First-principles data

YScO3 (space group P63cm), gap: HSE06, wavelength: 589, thickness: 500 by an independent-particle absorption spectrum (r2SCAN, shifted to HSE06's gap) → calculated offset of the absorption edge above E_g 0.81 eV, refractive index at 589 nm 1.95, birefringence Δn at 589 nm 0.036
CdTe3Zn2 (space group Cc, #9), gap: own, wavelength: 589, thickness: 500 by r²SCAN → calculated offset of the absorption edge above E_g 0.04 eV, calculated Kane energy parameter of the lowest vertical band-to-band transition 13.98 eV, refractive index at 589 nm 3.11, birefringence Δn at 589 nm 0.013
O6VY3 (space group R-3, #148) by an independent-particle absorption spectrum (r2SCAN, shifted to HSE06's gap) → calculated offset of the absorption edge above E_g 0.03 eV, birefringence Δn at 589 nm 0.026, refractive index at 589 nm 1.93
AlCu2GaTe4 (space group I-4, #82), gap: HSE06, wavelength: 1550, thickness: 500 by an independent-particle absorption spectrum (r2SCAN, shifted to HSE06's gap) → calculated offset of the absorption edge above E_g 0.22 eV, refractive index at 1550 nm 3.02, birefringence Δn at 1550 nm 0.010
HfO8Ti3 (space group P2/c, #13) by an independent-particle absorption spectrum (r2SCAN, shifted to HSE06's gap) → calculated offset of the absorption edge above E_g 0.14 eV, birefringence Δn at 589 nm 0.151, refractive index at 589 nm 2.37
K2CuNbSe4 (space group Fddd), gap: HSE06, wavelength: 589, thickness: 500 by an independent-particle absorption spectrum (r2SCAN, shifted to HSE06's gap) → calculated offset of the absorption edge above E_g 0.26 eV, refractive index at 589 nm 2.55, birefringence Δn at 589 nm 0.299
CuSbS2 (space group Pnma) by an independent-particle absorption spectrum (r2SCAN, shifted to HSE06's gap) → calculated offset of the absorption edge above E_g 0.23 eV, birefringence Δn at 589 nm 0.184, refractive index at 589 nm 4.12
Ba3CaNb2O9 (space group P-3m1, #164), gap: HSE06, wavelength: 589, thickness: 500 by an independent-particle absorption spectrum (r2SCAN, shifted to HSE06's gap) → calculated offset of the absorption edge above E_g 0.31 eV, refractive index at 589 nm 2.12, birefringence Δn at 589 nm 0.030
ISbTe (space group C2/m, #12) by an independent-particle absorption spectrum (r2SCAN, shifted to HSE06's gap) → calculated offset of the absorption edge above E_g 0.42 eV, birefringence Δn at 589 nm 1.423, refractive index at 589 nm 4.57
pseudowollastonite-type O3SiSr, gap: HSE06, wavelength: 589, thickness: 500 by an independent-particle absorption spectrum (r2SCAN, shifted to HSE06's gap) → calculated offset of the absorption edge above E_g 0.69 eV, refractive index at 589 nm 1.62, birefringence Δn at 589 nm 0.027; vs measured: refractive index 1.634 (at 656 nm, greatest principal value, immersion method)
O4SnTi (space group Cmmm, #65) by an independent-particle absorption spectrum (r2SCAN, shifted to HSE06's gap) → calculated offset of the absorption edge above E_g 0.70 eV, birefringence Δn at 589 nm 0.209, refractive index at 589 nm 2.23
LaOSe (space group Cmce, #64) by an independent-particle absorption spectrum (r2SCAN, shifted to HSE06's gap) → calculated offset of the absorption edge above E_g 0.98 eV, birefringence Δn at 589 nm 0.672, refractive index at 589 nm 2.80
CoCu2O2Se2Sr2 (space group I4/mmm, #139), gap: HSE06, wavelength: 193, thickness: 500 by an independent-particle absorption spectrum (r2SCAN+rVV10, shifted to HSE06's gap) → calculated offset of the absorption edge above E_g 0.09 eV, refractive index at 193 nm 2.43, birefringence Δn at 193 nm 0.782
sulvanite-type Cu3TaS4 (space group P-43m) by an independent-particle absorption spectrum (r2SCAN, shifted to HSE06's gap) → calculated offset of the absorption edge above E_g 0.55 eV
H5MgRb3 (space group I4/mcm, #140) by an independent-particle absorption spectrum (r2SCAN, shifted to HSE06's gap) → calculated offset of the absorption edge above E_g 0.12 eV, birefringence Δn at 589 nm 0.012, refractive index at 589 nm 1.67
O5Ta2 (space group Pmmn, #59), gap: HSE06, wavelength: 589, thickness: 500 by an independent-particle absorption spectrum (r2SCAN, shifted to HSE06's gap) → calculated offset of the absorption edge above E_g 0.95 eV, refractive index at 589 nm 2.13, birefringence Δn at 589 nm 0.284; vs measured: O5Ta2 (phase not stated): refractive index 2.24 (single crystal, at 514.5 nm)
double perovskite Ca2FeO6W, gap: own, wavelength: 500, thickness: 500 by r2SCAN+U → calculated offset of the absorption edge above E_g 0.16 eV, calculated Kane energy parameter of the lowest vertical band-to-band transition 0.00 eV, refractive index at 500 nm 2.33, birefringence Δn at 500 nm 0.268
Ti3SnO8 (space group P2) by an independent-particle absorption spectrum (r2SCAN, shifted to HSE06's gap) → calculated offset of the absorption edge above E_g 0.27 eV, birefringence Δn at 589 nm 0.145, refractive index at 589 nm 2.36
Al2SiTe (space group C2/m, #12) by an independent-particle absorption spectrum (r2SCAN+rVV10, shifted to HSE06's gap) → calculated offset of the absorption edge above E_g 1.28 eV, birefringence Δn at 589 nm 0.269, refractive index at 589 nm 3.80
Ba2WO5 (space group Pnma), gap: HSE06, wavelength: 589, thickness: 500 by an independent-particle absorption spectrum (r2SCAN, shifted to HSE06's gap) → calculated offset of the absorption edge above E_g 0.08 eV, refractive index at 589 nm 2.12, birefringence Δn at 589 nm 0.037
MnO3Zr (space group R-3, #148) by an independent-particle absorption spectrum (r2SCAN, shifted to HSE06's gap) → calculated offset of the absorption edge above E_g 0.08 eV, birefringence Δn at 589 nm 0.086, refractive index at 589 nm 2.09
Ga2S2Te (space group I4_1md, #109), gap: G0W0, wavelength: 589, thickness: 500 by an independent-particle absorption spectrum (r2SCAN, shifted to G0W0's gap) → calculated offset of the absorption edge above E_g 0.15 eV, refractive index at 589 nm 2.48, birefringence Δn at 589 nm 0.013
Ge2S2Se (space group Cc, #9), gap: HSE06, wavelength: 589, thickness: 500 by an independent-particle absorption spectrum (r2SCAN+rVV10, shifted to HSE06's gap) → calculated offset of the absorption edge above E_g 0.33 eV, refractive index at 589 nm 2.82, birefringence Δn at 589 nm 0.622
FeO3Ti (space group P-1, #2), gap: own, wavelength: 589, thickness: 500 by r2SCAN+U → calculated offset of the absorption edge above E_g 0.07 eV, calculated Kane energy parameter of the lowest vertical band-to-band transition 0.05 eV, refractive index at 589 nm 2.88, birefringence Δn at 589 nm 0.160; vs measured: FeO3Ti (ilmenite, R-3): refractive index 2.7 (at 589 nm, in the basal plane)
NdS2 (space group P21/c) by an independent-particle absorption spectrum (r2SCAN, shifted to HSE06's gap) (remark: 4f levels left out) → calculated offset of the absorption edge above E_g 1.51 eV, birefringence Δn at 589 nm 0.571, refractive index at 589 nm 3.11
HfO2 (space group Pca2_1, #29), gap: G0W0, wavelength: 532, thickness: 500 by an independent-particle absorption spectrum (r2SCAN, shifted to G0W0's gap) → calculated offset of the absorption edge above E_g 0.35 eV, refractive index at 532 nm 2.10, birefringence Δn at 532 nm 0.050; vs measured: HfO2 (phase not stated): refractive index 1.95 (infrared)
InSb3S6 (space group Cmc21) by an independent-particle absorption spectrum (r2SCAN+rVV10, shifted to HSE06's gap) → calculated offset of the absorption edge above E_g 0.04 eV, birefringence Δn at 589 nm 0.398, refractive index at 589 nm 3.66
Ti2SnO6 (space group P-31m), gap: HSE06, wavelength: 589, thickness: 500 by an independent-particle absorption spectrum (r2SCAN, shifted to HSE06's gap) → calculated offset of the absorption edge above E_g 0.70 eV, refractive index at 589 nm 2.35, birefringence Δn at 589 nm 0.158
rocksalt MgS, gap: G0W0, wavelength: 589, thickness: 500 by an independent-particle absorption spectrum (r2SCAN, shifted to G0W0's gap) → calculated offset of the absorption edge above E_g 0.91 eV, refractive index at 589 nm 2.21, birefringence Δn at 589 nm 0.000; vs measured: refractive index 2.268 (at 589 nm, 298 K)
O7Pa2Pb2 (space group Cmmm, #65), gap: HSE06, wavelength: 589, thickness: 500 by an independent-particle absorption spectrum (r2SCAN, shifted to HSE06's gap) → calculated offset of the absorption edge above E_g 0.89 eV, refractive index at 589 nm 2.35, birefringence Δn at 589 nm 0.153
zincblende CdSe by an independent-particle absorption spectrum (r2SCAN, shifted to HSE06's gap) → calculated offset of the absorption edge above E_g 0.02 eV
B2K3O6Sc (space group P-3m1, #164), gap: own, wavelength: 589, thickness: 500 by r²SCAN → calculated offset of the absorption edge above E_g 1.24 eV, calculated Kane energy parameter of the lowest vertical band-to-band transition 0.00 eV, refractive index at 589 nm 1.62, birefringence Δn at 589 nm 0.045